Task: estimate the GFN1-xTB (tight binding) result for As$_7$In$_8$Sb (P$\bar{4}$m2) (+3.6% biaxial strain in the (001) plane, other dimensions held).
Answer: energy relative to the unstrained structure 22.89 meV atom⁻¹ and mean in-plane stress σ$_∥$ (positive = tensile) 3.260 GPa

Q: What does DFT-LDA give for In3Se3S (R-3m)?
A: The N(E) within ~0.4 eV of E$_F$ is 0.325 states/eV per atom.

Task: estimate the DFT (PBEsol) result for CaMoSe4 (I41/a).
Answer: ΔH$_f$ -0.64 eV/atom

Task: estimate the DFT (PBEsol) result for CaHfO$_6$Pb$_2$ (P4mm).
Answer: calculated minimum direct energy gap 1.756 eV

Task: estimate the r2SCAN meta-GGA result for Au$_2$Se$_5$Sr$_2$Ti (C2/m).
Answer: N(E) within ~0.2 eV of E$_F$ 0.174 states/eV per atom

Task: estimate the MACE-MPA-0 (machine-learned potential) result for AsMnSrZn (P4/nmm).
Answer: G$_H$ 21.15 GPa, Hill Young's modulus E$_H$ 56.43 GPa, c$_{11}$ 96.99 GPa, c$_{12}$ 36.33 GPa, c$_{13}$ 36.69 GPa and c$_{33}$ 96.33 GPa

Q: What does OFR2 give for NpSi$_3$ (P4/mmm) (+2.4% biaxial strain in the (001) plane)?
A: The magnetization M is 0.00 μ_B/atom.

Task: estimate the PBEsol+DMFT result for As$_2$CaNi$_2$ (P4/nmm) (-1.5% biaxial strain in the (001) plane).
Answer: calculated band-gap energy 0.00 eV
Measurements on unstrained As2CaNi2 (I4/mmm) find a band gap of 0 eV (a metal, no gap).

Task: estimate the WC result for Os$_2$SnZr (Fm$\bar{3}$m).
Answer: average electron effective mass 0.56 m0

Q: What does MACE-MPA-0 (machine-learned potential) give for GeKO (I4/mmm)?
A: The ΔH$_f$ is -1.00 eV/atom.

Q: What does HISS+SOC give for Ge$_4$Ti$_2$Y (Immm) (on the lattice of YSc2Ge4)?
A: The N(E) within ~0.2 eV of E$_F$ is 0.510 states/eV per atom.

Q: What does PET-OMAD-S (machine-learned potential) give for Hg3BeS4 (R3m)?
A: The wavenumber of the lowest-lying optical phonon at the Brillouin zone centre (negative if imaginary) is 16.92 1/cm.

Task: estimate the AK13 result for GeSSe$_9$Sn$_4$ (Cm).
Answer: average electron effective mass 0.67 m0

Q: What does r2SCAN+D4 give for C$_3$H$_6$Se (P2$_1$/c)?
A: The volume per atom is 9.7 Å^3/atom.

Task: estimate the optPBE-vdW result for TiWCo5CuAl4 (Pmmm) (remark: doubtful: it includes the strain energy of another functional's geometry).
Answer: ΔH$_f$ -0.34 eV/atom

Task: estimate the MACE-MPA-0 (machine-learned potential) result for normal spinel Mg2SnO4 (Fd-3m).
Answer: volume per atom 11.6 Å^3/atom

Q: What does r2SCAN meta-GGA give for In2O3 (C2/m) (at 10 GPa)?
A: The calculated minimum direct energy gap is 1.609 eV.
Experiment gives In2O3 (bixbyite, Ia-3) at ambient pressure a band gap of 2.9 eV (direct).

Q: What does DFT (PBEsol) give for TiPdAu6 (C2/m) (-2% uniaxial strain along [100])?
A: The volume per atom is 16.4 Å^3/atom.

Q: What does optPBE-vdW give for LiAgC2 (P-6m2)?
A: The G$_H$ is 18.18 GPa, the Hill Young's modulus E$_H$ is 47.52 GPa, the c$_{11}$ is 36.92 GPa, the c$_{12}$ is 19.62 GPa and the c$_{13}$ is 3.12 GPa.

Q: What does PET-OMat-S (machine-learned potential) give for BaAu4Sn (F-43m)?
A: The ΔH$_f$ is -0.39 eV/atom.

Task: estimate the HSE06 hybrid DFT result for Pb3MgO (Pm-3m).
Answer: calculated band-gap energy 0.00 eV

Task: estimate the r2SCAN meta-GGA result for Ba$_2$La$_2$O$_5$ (P4/mmm) (remark: doubtful: the cell is unstable against strain in DFT).
Answer: c$_{11}$ 113.8 GPa, c$_{12}$ 116.8 GPa, c$_{13}$ 57.14 GPa, c$_{33}$ 79.36 GPa and c$_{44}$ 17.49 GPa

Task: estimate the DFT (PBEsol) result for Pb$_5$STe$_4$ (R$\bar{3}$m).
Answer: volume per atom 31.7 Å^3/atom

Q: What does DFT (PBEsol) give for GeNTi$_2$ (P6$_3$/mmc) (+2.25% shear strain between [0001] and [1-100])?
A: The N(E) within ~0.2 eV of E$_F$ is 0.517 states/eV per atom, the energy relative to the unstrained structure is 2.576 meV atom⁻¹ and the shear stress τ is 2.992 GPa.